formula & space group & system & functional & remark & result & experiment \\
\hline
Pb2PtO6 & Pnnm & temperature: 300 & Boltzmann equation in the hybrid HSE06 & - & orientationally averaged κph at T = 300 K from the BTE with HSE06 force constants 14.61 W/(m K); κL along the lowest-κ direction at 300 K (HSE06, BTE) 8.80 W/(m K); ratio of largest to smallest principal lattice thermal conductivity at 300 K from the phonon Boltzmann equation at the HSE06 level 2.43; phonon ⟨Γ/ω⟩ at 300 K (HSE06, BTE) 1.10 %; relative coherence contribution to the lattice thermal conductivity at 300 K (BTE, HSE06) 1.00 % & - \\
trigonal Sb3Te2 & P-3m1, no. 164 & - & DFT (r2SCAN) & - & enthalpy of formation -0.08 eV atom⁻¹ & - \\
orthorhombic RbLi2P (rubidium lithium phosphide) & Pmmn, no. 59 & - & BSE on r²SCAN & - & linear dichroism in P K-edge XAS 0.30 Mb; BSE core-exciton binding energy of the first P K-edge peak -0.4 eV & - \\
ThGe2 & Cmcm & (021) surface & DFT (r2SCAN) & - & electron work function 4.23 eV & - \\
Ra5Nb2O10 & Cmc21 & (001) surface & DFT (r2SCAN) & may be polar & surface energy 1.10 J m-2 & - \\
rhombohedral HgGaSbTe & R3m, no. 160 & - & DFT (r2SCAN) & - & phonon mean free path at which the normalized cumulative κL reaches 0.5 (BTE with r2SCAN, T = 300 K) 15.7 nm; four-phonon (4ph) share of scattering among the phonons responsible for heat transport at 300 K from the Peierls–Boltzmann equation in r2SCAN 26.9 % & - \\
tetragonal ThCu2Si2 (thorium copper silicide) & I4/mmm, no. 139 & - & r²SCAN, from the optical spectrum & - & intraband plasma frequency 3.72 eV & - \\
rhombohedral Sc4Ni3Ga intermetallic & R-3m, no. 166 & - & DFT (r2SCAN) & - & volumetric mass density 5.40 g/cm3; ΔE vs. competing phases 23 meV atom⁻¹; cohesive energy Ec 4.61 eV atom⁻¹; DOS at the Fermi level 0.53 per eV per atom & - \\
cubic Y2AuSn intermetallic & Fm-3m, no. 225 & - & r²SCAN+rVV10 & - & shear elastic modulus 24 GPa; tensile modulus 66 GPa & - \\
cubic In3Si23 (indium silicide) & Pm-3n, no. 223 & (1 1 0) slab & DFT (r2SCAN) & perhaps lowered by a distortion & surface energy 0.97 J m-2 & - \\
orthorhombic Er2NiSn6 intermetallic & Cmmm, no. 65 & (0 1 0) slab, ISPIN = 1 & DFT (r2SCAN) & - & surface energy 0.89 J m-2 & - \\
monoclinic BiO2 (bismuth oxide) & C2/c, no. 15 & - & G0W0@r²SCAN (with r²SCAN's spin-orbit coupling added) & - & calculated G0W0+SOC direct band gap 2.62 eV; calculated energy difference between the lowest direct and fundamental quasiparticle gaps (G₀W₀ including spin–orbit coupling) 0.10 eV & - \\
Cu2GeTeS2 & Imm2 & gap: own, wavelength: 365, period: 100, width: 30, height: 150 & r²SCAN, with independent particles & - & n_film(365 nm) 3.00; 365 nm k value of the film 1.53 & - \\
CaCu5-type ThFe5 & - & - & DFT (r2SCAN) & - & volume 15.2 Å³/atom & volume = 15.34 Å³/atom (diffraction) \\
PdGa & P213 & - & DFT (r2SCAN) & - & electrical resistivity of a square nanowire 8 nm wide at 300 K (r2SCAN, with any SOC correction) 34.1 μΩ-cm; Drude scattering time τ at 300 K 15.3 fs; phonon contribution to the resistivity at 77 K from Ziman's formula with the r2SCAN functional and any spin-orbit coupling (SOC) correction 2.58 μΩ-cm; plasma energy ħω_p (r2SCAN) 4.69 eV; r2SCAN phonon-limited temperature coefficient of resistivity α at 300 K with any correction for spin-orbit coupling 0.354 % per K; resistivity anisotropy ρ_max/ρ_min (r2SCAN, with any spin-orbit correction) 1.00 & - \\
triclinic Bi3W2SbO12 & P1, no. 1 & temperature: 900, doping: 19 & r²SCAN with spin-orbit coupling & - & conductivity mass of electrons (n = 10¹⁹ cm⁻³, T = 900 K) 1.26 m0; peak thermoelectric power factor (PF) for electrons at 900 K with a constant relaxation time of 10 fs 20.7 μW/(cm K²); maximum n-type power factor along the best axis at 900 K (τ = 10 fs) 40.3 μW/(cm K²); hole conductivity effective mass at 900 K and a carrier concentration of 10¹⁹ cm⁻³ 8.22 m0; p-type PF_max (900 K, τ = 10 fs) 6.5 μW/(cm K²); doping-optimized p-type power factor along the most favorable axis at 900 K for a 10 fs scattering time 14.3 μW/(cm K²) & - \\
tetragonal Cu2GaBSe4 & I-4, no. 82 & - & DFT (r2SCAN) & - & lattice thermal conductivity κa at 300 K from r2SCAN BTE calculations 5.17 W/(m K); lattice thermal conductivity along the b axis at 300 K (BTE, r2SCAN) 5.17 W/(m K); phonon thermal conductivity along the c axis at 300 K from r2SCAN Boltzmann transport calculations 5.65 W/(m K); phonon mean free path at which the normalized cumulative κL reaches 0.5 (BTE with r2SCAN, T = 300 K) 117.0 nm; average lattice thermal conductivity κL at 300 K without isotope scattering (Boltzmann transport equation, r2SCAN) 5.42 W/(m K); four-phonon (4ph) share of scattering among the phonons responsible for heat transport at 300 K from the Peierls–Boltzmann equation in r2SCAN 9.0 % & - \\
hexagonal Ba2RhCu intermetallic & P63/mmc, no. 194 & - & rev-vdW-DF2 & - & enthalpy of formation -0.21 eV atom⁻¹ & - \\
triclinic LiCr2Mo3O12 (lithium chromium molybdenum oxide) & P-1, no. 2 & - & r²SCAN+U & - & enthalpy of formation -2.08 eV atom⁻¹ & - \\
Mn3Fe2Si3 & P63/mcm & - & DFT (r2SCAN) & - & r2SCAN full-QHA average linear CTE at 300 K 11.3 ppm/°C; absolute ratio of negative- to positive-Grüneisen mode contributions to thermal expansion at 300 K, calculated with r²SCAN 0.00 % & - \\
OsSi2 & Cmce & (101) surface & DFT (r2SCAN) & - & surface energy 1.74 J m-2 & - \\
hexagonal Sc3AlN2 (scandium aluminum nitride) & P63/mmc, no. 194 & (10-11) slab & DFT (PBEsol) & - & surface energy 1.60 J m-2 & - \\
hexagonal Bi2Ge2Te5 & P-3m1, no. 164 & - & hybrid DFT (HSE06) & without spin-orbit coupling & calculated band gap 0.78 eV & - \\
trigonal K2Al2Sb2O7 & P-3m1, no. 164 & - & r²SCAN0 & without LO-TO splitting & top zone-centre optical mode 1025 1/cm & - \\